We ran PBEsol on tetragonal GaLiGeSe₄ [I-4, no. 82] and found that its energy of formation is -0.61 eV per atom.
We ran HSE06 on tetragonal HfKCs₂OF₅ [I4mm, no. 107] and found that its bulk modulus is 32 GPa.
When A15 Cr₃Si (+3% biaxial strain in the (001) plane) is calculated with r2SCAN-L, the volume is 11.7 Å³ per atom. In the lab, unstrained Cr3Si (Pm-3n) shows a volume of 11.81 Å³/atom (diffraction).
We ran PET-OMat-S (machine-learned potential) on monoclinic Al₂In₄Y₃ [C2/m, no. 12] and found that its bulk modulus is 63 GPa.
When tetragonal Ni₃PdFeMn₃ [P4mm, no. 99] is calculated with MACE-MPA-0 (machine-learned potential) (remark: doubtful: it relaxed to a cell whose proportions differ from the given one's by over 8%), the volume is 13.1 Å³ per atom.
We ran GLLB-SC on PbMg2S3 [P3m1] and found that its mean electron mass is 0.79 electron masses.
When trigonal Al₃Ag₂Ni [P3m1, no. 156] is calculated with MACE-MPA-0 (machine-learned potential), the elastic constant C44 is 25.56 GPa, the Poisson's ratio (Hill average) is 0.352, the longitudinal speed of sound in a polycrystal is 4.518 km/s, the transverse speed of sound in a polycrystal is 2.158 km/s and the elastic Debye temperature is 289.4 K.
When monoclinic Pd₂Cr [P2₁/m, no. 11] is calculated with PBEsol+DMFT, the largest lasting moment of a d shell in the paramagnet is 4.052 μB and the largest instantaneous moment of a d shell is 4.186 μB.
We ran LDA on tetragonal MnK₂Br₄ [I4/mmm, no. 139] (remark: not the ground state) and found that its hole mass (harmonic mean over directions) is 0.481 m_e and its largest spin moment on one atom is 4.278 μB.
When cubic AlPdPtMn [F-43m, no. 216] (at 4 GPa) is calculated with LDA, the density of states within about 0.2 eV of the Fermi level is 0.523 states/eV per atom, the mean Fermi velocity is 5.562 10⁵ m/s, the spin polarisation near the Fermi level is -24.92 % and the largest spin moment on one atom is 3.539 μB.
When monoclinic Bi₂Sc₂Sb₂Te₉ [Cm, no. 8] is calculated with optB88-vdW, the hole mass (harmonic mean over directions) is 0.261 m_e.
When monoclinic ordered CdSe₀.₇₅Te₀.₂₅ [Cm, no. 8] (+2.4% biaxial strain in the (100) plane) is calculated with r²SCAN, the volume is 31.3 Å³ per atom.
When IrMn8 [I4/mmm] is calculated with PBEsol (remark: not the ground state; doubtful), the volume is 10.8 Å³ per atom.
We ran HLE17 on Ir3Co4Rh [P4mm] and found that its density of states within about 0.2 eV of the Fermi level is 1.173 states/eV per atom, its spin polarisation near the Fermi level is -39.24 % and its largest spin moment on one atom is 2.002 μB.
When rhombohedral AgCd₂RhMg₄ [R-3m, no. 166] is calculated with SevenNet-0 (machine-learned potential), the energy of formation is -0.24 eV per atom.
We ran vdW-DF2 on Fe2Mo [P63/mmc] (-0.75% biaxial strain in the (11-20) plane) (remark: doubtful) and found that its density of states within about 0.4 eV of the Fermi level is 1.175 states/eV per atom, its spin polarisation near the Fermi level is 11.43 % and its largest spin moment on one atom is 1.168 μB.